HSE12s predicts that Hf2Zr2Ir2CoNi (space group P-4m2) has a theoretical bandgap of 0.0 eV.
r²SCAN+D3(BJ) gives a sheet of TiTe2 (space group P63mc) (2 layers) a theoretical bandgap of 0.0 eV. When bulk TiTe2 (P-3m1) is measured, the band gap is 0 eV (metallic, no gap).
N12 predicts that ordered ZnS0.4Se0.2Te0.4 (space group R3m) has a theoretical bandgap of 0.5 eV.
HSE06 predicts that Ta2NbB4 (space group P1) has a theoretical bandgap of 0.0 eV.
HSE06 gives a (110)-oriented surface of Ta5Ru3 (space group P4/mmm) (slab thickness = 9.0 Å) a theoretical bandgap of 0.0 eV.
r²SCAN predicts that ordered Cd0.2Zn0.8Se0.4Te0.6 (space group Cm) has a theoretical bandgap of 1.3 eV.
GGA-PBEsol predicts that AlB2 (space group P6/mmm) has a theoretical bandgap of 0.0 eV.
LDA gives a (0001) slab of Mg6Ir2Rh (thickness: approx. 8 Å, indexing: ordered cell, substitution: In for outermost Mg) a theoretical bandgap of 0.0 eV.
HSE06 predicts that YbNi2As2 (space group Fmmm) has a theoretical bandgap of 0.0 eV.
WC predicts that a (001)-oriented surface of MgY2F8 (space group C2/m) (slab thickness = 4.3 Å) has a theoretical bandgap of 7.4 eV.
r²SCAN+rVV10 predicts that SnTe5 (space group Cmcm) has a theoretical bandgap of 0.0 eV.
HSE06 predicts that a (100)-oriented surface of Rb2MgCl2I2 (space group I4/mmm) (slab thickness = 12.7 Å) has a theoretical bandgap of 4.1 eV.